{"formula": "zircon-type cerium vanadate", "xc": "MS2", "V/N [Å3/atom]": 14.6, "measured": "volume 14.73 Å³/atom (diffraction)"}
{"formula": "MnP-type iridium monosilicide", "sg": "#62", "xc": "HSE06+D3", "calculated electronic band gap [eV]": 0.00}
{"formula": "NaScSe2O6", "sg": "#62", "xc": "r²SCAN", "V/N [Å3/atom]": 14.3, "measured": "volume 14.24 Å³/atom (298 K, diffraction)"}
{"formula": "GdRu2", "sg": "P63/mmc", "xc": "AM05", "net spin moment [μB/atom]": 2.28, "measured": "saturation moment per atom 2.12 μB (C14)"}
{"formula": "antimony tetroxide (SbO2)", "sg": "#33", "xc": "HSEsol", "heat of formation [eV atom⁻¹]": -1.43, "measured": "formation enthalpy -907.5 kJ/mol for Sb2O4 (cervantite, 298.15 K)"}
{"formula": "rocksalt europium telluride", "xc": "PBE+D3", "longitudinal acoustic velocity (vL) [km/s]": 3.21, "shear wave velocity [km/s]": 1.92, "Debye temperature TD [K]": 189, "measured": "Debye temperature 189 K (single crystal, from elastic constants, from ultrasonic elastic constants at 77.6 K)"}
{"formula": "AlB2-type HfB2", "sg": "P6/mmm", "xc": "rVV10", "V/N [Å3/atom]": 10.1, "measured": "volume 9.90 Å³/atom (diffraction)"}
{"formula": "post-perovskite calcium iridate", "xc": "revPBE", "V/N [Å3/atom]": 11.9, "measured": "volume 11.34 Å³/atom (298 K, diffraction)"}
{"formula": "rock-salt ThC", "sg": "Fm-3m", "xc": "LAK", "V/N [Å3/atom]": 19.8}
{"formula": "half-Heusler SnPdHf", "xc": "r²SCAN", "heat of formation [eV atom⁻¹]": -0.77}
{"formula": "InHg7S6Cl5", "sg": "#2", "case": "structure relaxed with r2SCAN+rVV10", "xc": "HSE", "calculated electronic band gap [eV]": 2.51, "measured": "InHg7S6Cl5 (triclinic): band gap 2.54 eV"}
{"formula": "brucite magnesium hydroxide", "xc": "r²SCANh", "elastic constant C33 [GPa]": 63.7, "elastic constant C44 [GPa]": 27.9, "elastic constant C66 [GPa]": 62.5, "measured": "C33 46.3 GPa (brucite, trigonal, single crystal, 300 K, Brillouin scattering), C44 21.7 GPa (brucite, trigonal, single crystal, 300 K, Brillouin scattering)"}
{"formula": "defect chalcopyrite CdGa2S4", "sg": "I-4", "xc": "PBE0", "V/N [Å3/atom]": 23.0, "measured": "volume 22.37 Å³/atom (diffraction)"}
{"formula": "CrBr3", "sg": "R-3", "xc": "HSE06+D3", "remark": "D3 may have made this false", "V/N [Å3/atom]": 25.5, "measured": "volume 25.74 Å³/atom (diffraction)"}
{"formula": "α-titanium", "xc": "optB88-vdW", "V/N [Å3/atom]": 17.1, "measured": "volume 17.66 Å³/atom (diffraction)"}
{"formula": "diamond-cubic Ge", "sg": "Fd-3m", "xc": "BEEF-vdW", "V/N [Å3/atom]": 24.4, "measured": "volume 22.64 Å³/atom (298 K, diffraction)"}
{"formula": "strontium copper oxychloride (Sr2CuO2Cl2)", "sg": "#139", "xc": "B3LYP", "remark": "of the electrons alone, at long wavelengths", "index of refraction (n)": 1.95, "birefringence": 0.237}
{"formula": "rocksalt strontium oxide", "case": "at the r²SCAN equilibrium geometry", "xc": "DD-RSH-CAM with spin-orbit coupling", "calculated lowest direct bandgap [eV]": 6.43, "measured": "smallest direct gap 5.79 eV (at X, at an unstated temperature, by optical measurements, on a single crystal)"}
{"formula": "skutterudite Ru4CeP12", "xc": "revPBE+D3", "net spin moment [μB/atom]": 0.00}
{"formula": "Bi12TiO20", "sg": "I23", "xc": "GGA-PBEsol", "heat of formation [eV atom⁻¹]": -1.43}
{"formula": "NaCl-type lanthanum phosphide", "xc": "BLYP", "calculated lowest direct bandgap [eV]": 0.35}
{"formula": "full-Heusler InTiNi2", "case": "at the r²SCAN equilibrium geometry", "xc": "RPA", "remark": "from hcp Ti and fcc In", "heat of formation [eV atom⁻¹]": -0.36, "measured": "formation enthalpy -0.295 eV per atom (by high-temperature direct reaction calorimetry)"}
{"formula": "lutetium nickel borocarbide (LuNi2B2C)", "sg": "#139", "xc": "r²SCANh", "net spin moment [μB/atom]": 0.06}
{"formula": "PtLa", "sg": "#63", "xc": "PET-OMATPES (a learned potential that was trained on r²SCAN), at its own relaxed structure and not DFT's", "V/N [Å3/atom]": 25.3}
{"formula": "monoclinic gallium telluride", "xc": "r²SCAN+rVV10", "remark": "without LO-TO splitting", "highest phonon wavenumber at q = 0 (without LO–TO splitting) [cm-1]": 285, "measured": "highest zone-centre phonon 284 cm⁻¹ (Raman scattering)"}
{"formula": "K2B4O7", "sg": "P-1", "xc": "r²SCAN0", "heat of formation [eV atom⁻¹]": -2.61, "measured": "K2B4O7 (phase not stated): formation enthalpy -2.658 eV/atom (polycrystal, 298 K, solution calorimetry)"}
{"formula": "europium phosphate (EuPO4)", "sg": "#14", "xc": "r²SCAN", "Eu spin moment [μB]": 6.00}
{"formula": "wolframite-type indium tantalate", "xc": "B3LYP", "heat of formation [eV atom⁻¹]": -2.58}
{"formula": "antifluorite sodium selenide", "xc": "revPBE", "unit-cell edge length a [Å]": 6.951, "measured": "a = 6.823 Å (antifluorite)"}
{"formula": "galaxite (manganese aluminate)", "xc": "GGA-PBE", "bulk modulus K [GPa]": 180, "measured": "bulk modulus 200 GPa (single crystal, Brillouin scattering)"}
{"formula": "lanthanum oxytelluride (La2O2Te)", "sg": "#139", "xc": "r²SCAN+D3", "unit-cell edge length a [Å]": 4.114, "unit-cell parameter c [Å]": 13.065, "measured": "a = 4.123, c = 13.096 Å (diffraction)"}
{"formula": "Ni2VGa", "sg": "Fm-3m", "xc": "BLYP", "Ni spin moment [μB]": 0.00, "V spin moment [μB]": 0.00}